Calculated properties

r2SCAN run on CdMnO₂ (R3̄m), ε_biax = +2.4% in the (0001) plane (remark: doubtful) finished: near-Fermi-level density of states (DOS, window half-width ≈ 0.2 eV) = 0.060 states/eV per atom, spin polarization ratio near the Fermi energy = 87.94 %
LDA run on SnSi₄ (R3̄m) (remark: doubtful: the gap is so narrow that the bands may be crossed or inverted) finished: calculated Eg = 0.10 eV
SevenNet-0 (machine-learned potential) run on Cd₆PAs₃ (R3̄m) finished: lowest ω_opt(Γ) (< 0 if imaginary) = -51.94 cm-1
PBEsol run on zinc telluride (ZnTe) (P6₃mc) finished: a = 4.278 angstrom, c-axis lattice parameter = 14.02 angstrom, ρ = 5.768 g/cm^3, mean nearest-neighbor separation = 2.620 angstrom [expt.: ZnTe (F-43m): density = 5.51 g/cm³ (300 K)]
MACE-MPA-0 (machine-learned potential) run on Y₂STe₂ (P6̄m2) finished: average volume per atom = 34.8 Å³ per atom
SevenNet-0 (machine-learned potential) run on Mg₂CdZnSe₄ (P4/mmm), ε_biax = -0.75% in the (110) plane finished: E_strained − E_unstrained = 0.881 meV per atom, direction-averaged in-plane stress σip (positive for tension) = -0.883 GPa
PBEsol run on Zn2SSe (P3m1) finished: directionally averaged hole effective mass (harmonic mean) = 0.360 mₑ
PBEsol run on MoSSe, two-dimensional crystal, biaxial in-plane strain ε = +2.4% finished: electron affinity χ = 4.28 eV
SevenNet-l3i5 (machine-learned potential) run on Cd₂ZnF₆ (P3̄m1) (remark: without LO-TO splitting) finished: highest optical phonon frequency at Γ = 367 cm-1
MACE-MPA-0 (machine-learned potential) run on Mg6ZnSe7 (R-3m) finished: lowest ω_opt(Γ) (< 0 if imaginary) = 37.03 cm-1
HSE06 run on lithium hexafluorostannate (Li₂SnF₆) (P3̄1m), uniaxial [112̄0] strain of -0.5% finished: calculated direct gap Eg,dir = 7.387 eV
optB88-vdW run on LaOs₃Pb₂ (P6/mmm), under 3 GPa finished: calculated Eg = 0.00 eV
PBE run on alpha-quartz silicon(IV) oxide (P3₂21) finished: E_form = -2.79 eV/atom [expt.: formation enthalpy = -910.86 kJ/mol (low quartz, 298.15 K, fluorine combustion calorimetry)]
optB88-vdW run on NbWS₃Se (P3m1), -2.4% biaxial strain in (0001), no Poisson relaxation finished: near-Fermi-level density of states (DOS, window half-width ≈ 0.2 eV) = 0.436 states/eV per atom
LDA run on HgZn₃S₂Se₂ (P3m1) (remark: without LO-TO splitting) finished: highest optical phonon frequency at Γ = 343 cm-1
PBE run on WMoO₆ (Cmm2), uniaxial [001] strain of -3% (remark: doubtful) finished: CBM effective mass = 0.51 mₑ
LDA (VWN) run on Al₂SeTe₂ (R3̄m) finished: calculated Eg = 0.00 eV
PBE run on AlB2-type vanadium diboride (P6/mmm), uniaxial [11̄00] strain of +1.6% finished: a = 3.031 angstrom, c-axis lattice parameter = 3.019 angstrom, ρ = 5.064 g/cm^3, mean nearest-neighbor separation = 1.924 angstrom, d_min(B–first shell) = 1.737 angstrom, distance from B to its farthest first-shell neighbor = 1.752 angstrom [expt.: unstrained VB2 (P6/mmm): a = 2.998 Å; unstrained VB2 (hexagonal, P6/mmm): density = 5.1 g/cm³ (X-ray)]
HSE06 run on Pb2SnTiO6 (R3m), +1% biaxial strain in the (0001) plane finished: calculated Eg = 3.95 eV
PBEsol run on Sr₄IBr₇ (Cm) finished: average volume per atom = 37.9 Å³ per atom
SevenNet-l3i5 (machine-learned potential) run on Sn₃C₃Si₂ (P3m1) finished: single-crystal elastic constant C11 = 181.1 GPa, single-crystal elastic constant C12 = 87.06 GPa, single-crystal elastic constant C13 = 21.28 GPa, single-crystal elastic constant C33 = 81.35 GPa, single-crystal elastic constant C44 = -20.13 GPa
revPBE run on Zn2STe (P3m1), -2.25% biaxial strain in the (11-20) plane finished: CBM effective mass = 0.17 mₑ
PBEsol run on TiSi₂O₆ (C222), uniaxial [100] strain of +1% finished: E_strained − E_unstrained = 0.497 meV per atom, longitudinal stress in uniaxial tension (+) or compression (−) = 1.061 GPa
PW91 run on Zr₂GeSiO₈ (I4̄) finished: average volume per atom = 10.4 Å³ per atom
HSE06@PBE run on RbTlSnF₆ (P3m1), at the lattice parameters of CsTlSnF₆ finished: calculated Eg = 6.18 eV
GFN1-xTB (tight binding) run on SiGeC₂ (P6̄m2), ε_biax = -2.25% in the (101̄0) plane finished: average volume per atom = 17.6 Å³ per atom
PET-OMAD-S (machine-learned potential) run on Ta₃Al₅ (P4/mmm) (remark: without LO-TO splitting) finished: highest optical phonon frequency at Γ = 323 cm-1
SevenNet-l3i5 (machine-learned potential) run on Hg₂Mn₄Se₅Te (P3m1) finished: E_form = -0.30 eV/atom
r2SCAN run on Li₂BeCrO₄ (C222₁) finished: maximum atom-resolved spin moment = 1.880 μ_B
PBEsol run on aluminum(III) oxide (Al₂O₃) (R3̄), ε_biax = +0.8% in the (0001) plane finished: average volume per atom = 9.2 Å³ per atom [expt.: unstrained Al2O3 (R-3c): volume = 8.47 Å³/atom (diffraction)]
RPBE run on HfTaV₂Si₄ (Pmmm) finished: near-Fermi-level density of states (DOS, window half-width ≈ 0.2 eV) = 0.604 states/eV per atom
rev-vdW-DF2 run on WSnS₂Se₂ (P3m1) finished: a = 3.425 angstrom, c-axis lattice parameter = 12.71 angstrom, ρ = 6.749 g/cm^3, mean nearest-neighbor separation = 2.567 angstrom